Computed values

monoclinic K5CuO4 (P21/c, no. 14)
functional: r2SCAN+U
B_0: 24 GPa

monoclinic NaCaTi2W2Co4GeAs5 (Pm, no. 6)
functional: r²SCAN
B_0: 107 GPa

tetragonal LiBaTe2 (P4/nmm, no. 129)
functional: r2SCAN+rVV10
B_0: 32 GPa

Ba10Mg2Al2OsTa2W3O30 (Immm)
functional: r2SCAN+U
B_0: 157 GPa

hexagonal GdFeNi4 (P6/mmm, no. 191)
functional: r²SCAN
B_0: 152 GPa

ReB2-type RuB2 (P63/mmc)
functional: r²SCAN
B_0: 312 GPa
measured: RuB2 (Pmmn): bulk modulus = 281 GPa (X-ray diffraction under pressure)

Mg3Cd5Se16 (P1)
functional: r2SCAN+rVV10
B_0: 59 GPa

CaCo5O10 (P-1)
functional: r2SCAN+U
B_0: 92 GPa

orthorhombic Fe3Co2NiSi2 (Amm2, no. 38)
functional: r²SCAN
B_0: 189 GPa

ScVB3 (Cmcm)
functional: r²SCAN
B_0: 184 GPa

chalcopyrite ZnSnN2
functional: r2SCAN+rVV10
B_0: 156 GPa

monoclinic VMoO5F (P21, no. 4)
functional: r²SCAN
B_0: 35 GPa